{"compound": "RbIO2F2", "space_group": "Pca21", "method": "HSE06 hybrid DFT", "optical dielectric constant": 2.48, "refractive index": 1.57, "birefringence": 0.041, "electronic zero-frequency reflectivity R(0)": 0.050, "electronic dipole polarizability [Å³ per formula unit]": 8.96}
{"compound": "hexagonal H3LaO3", "space_group": "P6_3/m, #176", "experiment": "refractive index 1.76 (at 589 nm)", "method": "r2SCAN meta-GGA", "optical dielectric constant": 3.17, "refractive index": 1.78, "birefringence": 0.061, "electronic zero-frequency reflectivity R(0)": 0.079, "electronic dipole polarizability [Å³ per formula unit]": 7.15, "largest ωLO among the polar modes [cm⁻¹]": 3799}
{"compound": "MnO5Te2", "space_group": "Pbcn, #60", "method": "HSE06 hybrid DFT", "optical dielectric constant": 4.11, "refractive index": 2.03, "birefringence": 0.064, "electronic zero-frequency reflectivity R(0)": 0.115, "electronic dipole polarizability [Å³ per formula unit]": 15.1}
{"compound": "F4MgZn", "space_group": "Pnc2, #30", "experiment": "F4MgZn (phase not stated): refractive index 1.4 (single crystal, at 589 nm, in the basal plane)", "method": "HSE06 hybrid DFT", "optical dielectric constant": 2.12, "refractive index": 1.46, "birefringence": 0.011, "electronic zero-frequency reflectivity R(0)": 0.035, "electronic dipole polarizability [Å³ per formula unit]": 4.30}
{"compound": "ClCu3S3Te", "space_group": "R3m, #160", "method": "r2SCAN meta-GGA", "optical dielectric constant": 8.84, "ionic dielectric constant": 2.61, "refractive index": 2.97, "birefringence": 0.444, "electronic zero-frequency reflectivity R(0)": 0.247, "electronic dipole polarizability [Å³ per formula unit]": 27.6}
{"compound": "chalcopyrite BeGeP2", "method": "r2SCAN meta-GGA", "optical dielectric constant": 9.57, "ionic dielectric constant": 1.16, "refractive index": 3.09, "birefringence": 0.008, "electronic zero-frequency reflectivity R(0)": 0.261, "electronic dipole polarizability [Å³ per formula unit]": 12.4}
{"compound": "Ag2F8Ni3", "space_group": "C2/m, #12", "method": "r²SCAN+U and HSE06", "optical dielectric constant": 2.43, "ionic dielectric constant": 2.87, "refractive index": 1.56, "birefringence": 0.013, "electronic zero-frequency reflectivity R(0)": 0.048, "electronic dipole polarizability [Å³ per formula unit]": 13.6}
{"compound": "CsNa2BO3", "space_group": "Pmmn", "method": "r2SCAN meta-GGA", "optical dielectric constant": 2.73, "ionic dielectric constant": 4.47, "refractive index": 1.65, "birefringence": 0.036, "electronic zero-frequency reflectivity R(0)": 0.061, "electronic dipole polarizability [Å³ per formula unit]": 8.79}
{"compound": "SrGeTeO6", "space_group": "P312", "method": "r2SCAN meta-GGA", "optical dielectric constant": 3.22, "ionic dielectric constant": 5.81, "refractive index": 1.79, "birefringence": 0.155, "electronic zero-frequency reflectivity R(0)": 0.081, "electronic dipole polarizability [Å³ per formula unit]": 12.3}
{"compound": "BaO6Ti2Zn", "space_group": "C2/c, #15", "method": "HSE06 hybrid DFT", "optical dielectric constant": 3.53, "refractive index": 1.88, "birefringence": 0.075, "electronic zero-frequency reflectivity R(0)": 0.093, "electronic dipole polarizability [Å³ per formula unit]": 16.8}
{"compound": "AgF6Mo", "space_group": "P-1, #2", "method": "r²SCAN+U and HSE06", "optical dielectric constant": 2.54, "ionic dielectric constant": 3.87, "refractive index": 1.59, "birefringence": 0.054, "electronic zero-frequency reflectivity R(0)": 0.053, "electronic dipole polarizability [Å³ per formula unit]": 10.1}
{"compound": "GeIn2Li2Se6", "space_group": "Cc, #9", "method": "HSE06 hybrid DFT", "optical dielectric constant": 5.71, "refractive index": 2.39, "birefringence": 0.160, "electronic zero-frequency reflectivity R(0)": 0.168, "electronic dipole polarizability [Å³ per formula unit]": 41.3}
{"compound": "ZrSeS2", "space_group": "P21/m", "method": "r²SCAN and r²SCAN+rVV10", "optical dielectric constant": 7.61, "ionic dielectric constant": 3.06, "refractive index": 2.76, "birefringence": 0.755, "electronic zero-frequency reflectivity R(0)": 0.219, "electronic dipole polarizability [Å³ per formula unit]": 14.6}
{"compound": "F6PdRu", "space_group": "R-3, #148", "method": "HSE06 hybrid DFT", "optical dielectric constant": 3.30, "refractive index": 1.82, "birefringence": 0.074, "electronic zero-frequency reflectivity R(0)": 0.084, "electronic dipole polarizability [Å³ per formula unit]": 10.9}
{"compound": "MoO4Zn", "space_group": "P2_1/c, #14", "method": "HSE06 hybrid DFT", "optical dielectric constant": 3.47, "refractive index": 1.86, "birefringence": 0.039, "electronic zero-frequency reflectivity R(0)": 0.091, "electronic dipole polarizability [Å³ per formula unit]": 9.02}
{"compound": "Ag6NbS8Ta", "space_group": "P-4m2, #115", "method": "r²SCAN and r²SCAN+rVV10", "optical dielectric constant": 4.69, "ionic dielectric constant": 0.36, "refractive index": 2.17, "birefringence": 0.000, "electronic zero-frequency reflectivity R(0)": 0.136, "electronic dipole polarizability [Å³ per formula unit]": 56.9}
{"compound": "LiPbP3O9", "space_group": "P-1", "method": "r2SCAN meta-GGA", "optical dielectric constant": 2.89, "ionic dielectric constant": 7.68, "refractive index": 1.70, "birefringence": 0.031, "electronic zero-frequency reflectivity R(0)": 0.067, "electronic dipole polarizability [Å³ per formula unit]": 16.4}
{"compound": "otavite (CCdO3)", "space_group": "R-3c, #167", "experiment": "refractive index 1.83 (at 589 nm, in the basal plane, tabulated mineral optical data)", "method": "HSE06 hybrid DFT", "optical dielectric constant": 3.00, "refractive index": 1.73, "birefringence": 0.206, "electronic zero-frequency reflectivity R(0)": 0.072, "electronic dipole polarizability [Å³ per formula unit]": 5.49}
{"compound": "O6PbTi2", "space_group": "C2/m, #12", "method": "r2SCAN meta-GGA", "optical dielectric constant": 6.50, "ionic dielectric constant": 26.9, "refractive index": 2.55, "birefringence": 0.195, "electronic zero-frequency reflectivity R(0)": 0.191, "electronic dipole polarizability [Å³ per formula unit]": 16.8}
{"compound": "CoCuS4Sn", "space_group": "Imma, #74", "method": "HSE06 hybrid DFT", "optical dielectric constant": 9.05, "refractive index": 3.01, "birefringence": 0.121, "electronic zero-frequency reflectivity R(0)": 0.251, "electronic dipole polarizability [Å³ per formula unit]": 21.7}
{"compound": "PdCrSbO6", "space_group": "P42nm", "method": "r²SCAN+U and PBEsol+U", "optical dielectric constant": 8.42, "ionic dielectric constant": 5.43, "refractive index": 2.90, "birefringence": 0.230, "electronic zero-frequency reflectivity R(0)": 0.238, "electronic dipole polarizability [Å³ per formula unit]": 16.4}
{"compound": "La3VO6", "space_group": "Cmc21", "method": "HSE06 hybrid DFT", "optical dielectric constant": 4.04, "refractive index": 2.01, "birefringence": 0.038, "electronic zero-frequency reflectivity R(0)": 0.113, "electronic dipole polarizability [Å³ per formula unit]": 19.2}
{"compound": "BaCaTi2N4", "space_group": "P4mm", "method": "HSE06 hybrid DFT", "optical dielectric constant": 6.80, "refractive index": 2.61, "birefringence": 0.101, "electronic zero-frequency reflectivity R(0)": 0.198, "electronic dipole polarizability [Å³ per formula unit]": 18.6}
{"compound": "GeO3Zn", "space_group": "Amm2, #38", "method": "HSE06 hybrid DFT", "optical dielectric constant": 2.91, "refractive index": 1.71, "birefringence": 0.143, "electronic zero-frequency reflectivity R(0)": 0.068, "electronic dipole polarizability [Å³ per formula unit]": 6.59}
{"compound": "FeO6SbSn", "space_group": "P4_2nm, #102", "method": "r²SCAN+U and HSE06", "optical dielectric constant": 4.35, "ionic dielectric constant": 9.02, "refractive index": 2.09, "birefringence": 0.117, "electronic zero-frequency reflectivity R(0)": 0.124, "electronic dipole polarizability [Å³ per formula unit]": 13.0}
{"compound": "KO8PrS2", "space_group": "P-1, #2", "method": "r2SCAN meta-GGA", "optical dielectric constant": 2.75, "ionic dielectric constant": 5.41, "refractive index": 1.66, "birefringence": 0.081, "electronic zero-frequency reflectivity R(0)": 0.061, "electronic dipole polarizability [Å³ per formula unit]": 14.1}
{"compound": "CrAsO4", "space_group": "Pnma", "method": "r²SCAN+U and HSE06", "optical dielectric constant": 3.85, "ionic dielectric constant": 4.94, "refractive index": 1.96, "birefringence": 0.020, "electronic zero-frequency reflectivity R(0)": 0.106, "electronic dipole polarizability [Å³ per formula unit]": 7.85}
{"compound": "AgSbSe3Sr", "space_group": "P2_1/m, #11", "method": "HSE06 hybrid DFT", "optical dielectric constant": 9.55, "refractive index": 3.09, "birefringence": 0.518, "electronic zero-frequency reflectivity R(0)": 0.261, "electronic dipole polarizability [Å³ per formula unit]": 27.7}
{"compound": "RbAuO2", "space_group": "Cmcm", "method": "r2SCAN meta-GGA", "optical dielectric constant": 3.35, "ionic dielectric constant": 2.50, "refractive index": 1.83, "birefringence": 0.674, "electronic zero-frequency reflectivity R(0)": 0.086, "electronic dipole polarizability [Å³ per formula unit]": 9.08}
{"compound": "BiO6SbSn", "space_group": "P-31c, #163", "method": "HSE06 hybrid DFT", "optical dielectric constant": 4.44, "refractive index": 2.11, "birefringence": 0.037, "electronic zero-frequency reflectivity R(0)": 0.127, "electronic dipole polarizability [Å³ per formula unit]": 15.7}
{"compound": "MgTaVO6", "space_group": "P42nm", "method": "r2SCAN meta-GGA", "remark": "has imaginary modes", "optical dielectric constant": 6.87, "refractive index": 2.62, "birefringence": 0.041, "electronic zero-frequency reflectivity R(0)": 0.201, "electronic dipole polarizability [Å³ per formula unit]": 15.1, "largest ωLO among the polar modes [cm⁻¹]": 860}
{"compound": "layered perovskite O4Sr2V", "experiment": "electronic permittivity 5.93 (tetragonal K2NiF4-type, ceramic, 13 K, infrared reflectivity)", "method": "PBEsol+U", "optical dielectric constant": 5.26, "ionic dielectric constant": 37.9, "refractive index": 2.29, "birefringence": 0.060, "electronic zero-frequency reflectivity R(0)": 0.154, "electronic dipole polarizability [Å³ per formula unit]": 12.9}